First-principles data

## NaLiCu2Br4 (space group I222)
HSE results
mean atomic volume: 29 A^3/atom

## Pb3Sn2SeTe4 (space group I4mm)
GGA-PBEsol results
mean atomic volume: 32 A^3/atom

## Ga2Al5P4As3 (space group R3m)
r²SCAN results
mean atomic volume: 21 A^3/atom

## cubic ZnBe3Se4 (space group P-43m)
r²SCAN results
mean atomic volume: 19 A^3/atom

## CdInSbS (space group R3m)
r²SCAN results
mean atomic volume: 30 A^3/atom

## orthorhombic Nb2CSi (space group Imm2)
r2SCAN+rVV10+SOC results
mean atomic volume: 13 A^3/atom

## rhombohedral SnPb3O6 (space group R-3), at 3 GPa
PBEsol0 results
mean atomic volume: 14 A^3/atom

## trigonal In2ScN3 (space group P-3m1), under biaxial strain of -1% in the (0001) plane
MS2 results
mean atomic volume: 12 A^3/atom

## Mg2ZnBN3 (space group P63/mmc)
optB86b-vdW results
mean atomic volume: 12 A^3/atom

## orthorhombic CaO2 (space group Immm), at 2.5 GPa
r²SCAN results
mean atomic volume: 13 A^3/atom

## ZrSi2-type HfGe2, under biaxial strain of -3% in the (010) plane
MACE-MPA-0 (machine-learned potential) results
mean atomic volume: 17 A^3/atom
experimental value: unstrained HfGe2 (Cmcm): volume 18.03 Å³/atom (diffraction)

## monoclinic InScSe2 (space group Cm)
GGA-PBEsol results
mean atomic volume: 24 A^3/atom